Q: What does r²SCAN give for Cs2NiBrCl5 (space group I4mm) (+1.2% biaxial strain in the (001) plane)?
A: The atomic volume is 30.5 Å^3/atom.

Q: What does DFT-LDA give for anatase (TiO2)?
A: The computed minimum direct band gap is 2.376 eV.
In the lab, TiO2 (I41/amd) shows a smallest direct gap of 3.5 eV (anatase).

Q: What does WC give for CoScC (space group P42/mmc) (ferromagnetic order) (remark: doubtful)?
A: The largest atomic spin magnetic moment is 0.288 Bohr magnetons.

Task: estimate the DSH result for Hg3BeS4 (space group P-43m) (pressurized to 1 GPa).
Answer: strong-absorption onset (α = 10 μm⁻¹) 2.772 eV, spectral reflectance at 589 nm 24.17 %, refractive index at 589 nm 2.910, Im(ñ) at 589 nm 0.250, refractive index at 193 nm 2.716 and Im(ñ) at 193 nm 1.117

Q: What does GGA-PBEsol give for nine-layer rhombohedral RuBaO3 (under biaxial strain of +2% in the (0001) plane, other dimensions fixed)?
A: The computed bandgap energy is 0.00 eV.

Task: estimate the GGA-PBEsol result for Ir5GaAl4 (space group P4/mmm) (+3% shear strain between [110] and [001]).
Answer: density of states N(E) averaged over approximately E_F ± 0.2 eV 0.304 states/eV per atom, strain energy per atom 4.706 meV/atom and shearing stress 3.755 GPa

Task: estimate the BLYP result for CuIr6Fe (space group P4/mmm) (remark: doubtful).
Answer: atomic volume 14.7 Å^3/atom

Task: estimate the r²SCAN result for FeS (space group P-6m2) (remark: not the ground state; doubtful).
Answer: C44 26.16 GPa, Poisson's ratio (Hill) 0.308, speed of sound (longitudinal, polycrystalline) 5.620 km s⁻¹, polycrystalline transverse sound velocity 2.959 km s⁻¹ and Debye characteristic temperature from elastic data 397.6 K
Measurements on FeS (P4/nmm) find a Debye temperature of 253.7 K (single crystal, calorimetric, T^3 term of heat capacity).

Q: What does r²SCAN give for Al7P2As3Bi2 (space group R3m)?
A: The formation energy per atom is -0.40 eV atom⁻¹.

Task: estimate the HSE result for BiAlCd2O6 (space group R3).
Answer: computed bandgap energy 1.98 eV

Task: estimate the r²SCAN result for Ga2In4P3As3 (space group P3m1).
Answer: K_0 67 GPa

Task: estimate the GGA-PBEsol result for InBP2 (space group P3m1).
Answer: formation energy per atom 0.14 eV atom⁻¹